{"formula": "rhombohedral Cd7ZnS4Te4", "sg": "R3m", "xc": "Stillinger-Weber (force field)", "elastic modulus C44 [GPa]": 24.35}
{"formula": "anatase-type tin dioxide", "sg": "I4_1/amd", "xc": "DFT-PBE", "crystal density [g/cm3]": 5.863, "average nearest-neighbour interatomic distance [Å]": 2.087, "lattice parameter a [Å]": 4.056, "unit-cell parameter c [Å]": 10.38, "mean distance between the tin site and the 6 closest atoms [Å]": 2.092, "observed": "SnO2 (cassiterite, P42/mnm): density 6.95 g/cm³ (single crystal)"}
{"formula": "tetragonal K3Ru2OBr10", "sg": "I4/mmm", "xc": "DFT-PBEsol", "crystal density [g/cm3]": 4.060, "average nearest-neighbour interatomic distance [Å]": 2.539, "lattice parameter a [Å]": 7.241, "unit-cell parameter c [Å]": 17.70, "first-shell ⟨d⟩ at the Ru site [Å]": 1.780}
{"formula": "trigonal AuAg2Cd", "sg": "P3m1", "xc": "PET-OMat-S (machine-learned potential)", "mean atomic volume [A^3/atom]": 19}
{"formula": "PbAl2TiO6", "sg": "P-3m1", "xc": "DFT (LDA)", "mean atomic volume [A^3/atom]": 11}
{"formula": "orthorhombic metatelluric acid (H2TeO4)", "sg": "P2_12_12_1", "xc": "rev-vdW-DF2", "mean atomic volume [A^3/atom]": 11}
{"formula": "orthorhombic Al3GaSb2As2", "sg": "Fmm2", "case": "-0.8% biaxial strain in the (001) plane", "xc": "DFT-PBE", "remark": "doubtful", "electron effective mass [mₑ]": 0.07}
{"formula": "LiNiO2", "sg": "C2/m", "xc": "DFT (r2SCAN)", "remark": "doubtful", "average DOS within approximately ±0.2 eV of the Fermi level [states/eV per atom]": 0.114, "electron spin polarization in an energy window around E_F [%]": 100}
{"formula": "trigonal ordered Ta0.5Nb0.5Co2", "sg": "P-3m1", "case": "-1% biaxial strain in the (0001) plane", "xc": "DFT-PBE", "out-of-plane strain ε_⊥ for the (0001) orientation [%]": 0.776}
{"formula": "orthorhombic GaAl3P3As", "sg": "Pmm2", "xc": "DFT-PBE", "formation enthalpy [eV per atom]": -0.5}
{"formula": "10H-zinc sulfide", "sg": "P6_3mc", "case": "-3% biaxial strain in the (10-10) plane", "xc": "DFT-PBE", "hole effective mass (harmonic mean over directions) [mₑ]": 0.397, "strain-induced change in total energy [meV atom⁻¹]": 15.31, "average in-plane stress (tensile positive) [GPa]": -4.017, "observed": "unstrained ZnS (phase not stated): hole mass 0.57 m_e (average weighted mass)"}
{"formula": "rhombohedral PbNi3SnS2", "sg": "R-3m", "xc": "DFT-PBE", "mean atomic volume [A^3/atom]": 18}
{"formula": "hexagonal BaZrNi10", "sg": "P6/mmm", "xc": "PET-OMat-S (machine-learned potential)", "mean atomic volume [A^3/atom]": 14}
{"formula": "monoclinic ordered Mg0.5Zn0.5O", "sg": "Cm", "case": "-1.5% biaxial strain in the (001) plane", "xc": "HSE06@PBE", "calculated lowest direct bandgap [eV]": 3.755, "observed": "Mg0.5Zn0.5O (alloy, P63mc): band gap 4.5 eV (film)"}
{"formula": "monoclinic TiRuWN3", "sg": "Pm", "xc": "DFT-PBEsol", "formation enthalpy [eV per atom]": -0.6}
{"formula": "anatase titanium dioxide", "sg": "I4_1/amd", "xc": "SevenNet-0 (machine-learned potential)", "G_Hill [GPa]": 48.99, "Hill Young's modulus E_H [GPa]": 134.6, "relative total energy (C2/m phase taken as zero) [meV atom⁻¹]": 8.01, "observed": "TiO2 (phase not stated): Young's modulus 280 GPa (typical, dense ceramic); TiO2 (tetragonal): shear modulus 113 GPa (polycrystal, 293 K)"}